Computed values

formula; symmetry; system; theory; remark; result; experiment
ordered RbO₄I₀.₅Br₀.₅; #119; at 10 gigapascals; HSEsol; -; calculated Eg (direct) 4.643 eV; -
Al₇PSb₆; #119; -; HSE06; -; incompressibility 60 GPa; -
CH₄N₂O; #14; -; HSE06+BSE; -; "binding energy of the first direct exciton 2.003 eV; lowest bright exciton energy 4.781 eV; real part of the complex refractive index at 589 nm with excitonic effects 1.635"; -
inverse perovskite Sr₃GeO; #62; -; PBEsol; -; "reflectance at 589 nm 45.15 %; index of refraction n for 589 nm light 3.614; extinction coefficient at 589 nm 2.251; index of refraction n for 193 nm light 1.126; extinction coefficient at 193 nm 1.313"; -
ScF3; P63/mmc; on the lattice of YF3; r2SCAN; doubtful; conduction-band effective mass 4.42 m_0; -
ordered Cd₀.₁₂₅Hg₀.₃₇₅Zn₀.₅Se; #156; +1.6% equibiaxial strain in (101̄0); LDA; doubtful: the gap is so narrow that the bands may be crossed or inverted; calculated Eg (direct) 0.057 eV; -
PtIr3Al4; Im-3m; -; WC; -; D(E) averaged from about 0.2 eV below to about 0.2 eV above EF 0.542 states/eV per atom; -
V₂CuGa; #40; -; MACE-MPA-0 (machine-learned potential); -; formation energy per atom 0.01 eV per atom; -
C₁₈H₁₄O₂Se₂; #2; +1.5% equibiaxial strain in (010); rVV10; -; volume 10.9 Å3/atom; -
PuRh₃; #221; -; r2SCAN+SOC; -; calculated bandgap energy 0.00 eV; band gap 0 eV (AuCu3 type, metallic, no gap)
CH4N2Se; Pmc21; on the lattice of CH4N2S; HSE06+D3; -; "average nearest-neighbor distance 1.159 Å; average distance from the Se site to its first coordination shell 1.864 Å"; -
magnesium telluride (MgTe); #225; +0.5% axial strain in the [001] direction; HSE06; -; volume 26.1 Å3/atom; unstrained MgTe (P63mc): volume 32.42 Å³/atom (diffraction)
Cu₆PbWTe₈; #216; -; r2SCAN; -; formation energy per atom -0.14 eV per atom; -
ordered Ba₀.₇₅Ca₀.₂₅S; #139; -; SevenNet-l3i5 (machine-learned potential); -; volume 31.4 Å3/atom; -
Ta₁₁W; #65; -; MACE-MPA-0 (machine-learned potential); -; volume 18.1 Å3/atom; -
CuSnF₆; #163; -; mBEEF; doubtful: the average over energy may be far from the value at the Fermi level itself, and can even change the other way; D(E) averaged from about 0.4 eV below to about 0.4 eV above EF 0.329 states/eV per atom; -
Ni6Al5Pb; Cmmm; -; MACE-MPA-0 (machine-learned potential); without LO-TO splitting; top zone-centre optical mode 335 1/cm; -
NaHg₂LaP₂; #164; -; PET-OMAD-S (machine-learned potential); doubtful: it relaxed to a cell whose proportions differ from the given one's by over 8%; "elastic tensor component C11 68.08 GPa; elastic tensor component C12 98.50 GPa; elastic tensor component C13 26.06 GPa; elastic tensor component C33 25.84 GPa; elastic tensor component C44 26.76 GPa"; -
Mg4SnSiO8; P3m1; +1% uniaxial strain along [1-100]; LDA; -; directionally averaged hole effective mass (harmonic mean) 3.340 m_0; -
Sn₂O; #136; -; HISS; -; calculated bandgap energy 0.00 eV; -
δ-Al₃Ni₂; -; +1.5% shear, axes [11̄00] and [112̄0]; r2SCAN-L; -; D(E) averaged from about 0.2 eV below to about 0.2 eV above EF 0.253 states/eV per atom; -
YRh₂B₂C; #139; at 5 gigapascals; PET-OMat-S (machine-learned potential); without LO-TO splitting; top zone-centre optical mode 1289 1/cm; -
Ag₂Ge₄O₉; #29; -; HISS; -; volume 12.4 Å3/atom; -
CsCdBiBr₆; #149; -; r2SCAN; -; incompressibility 12 GPa; -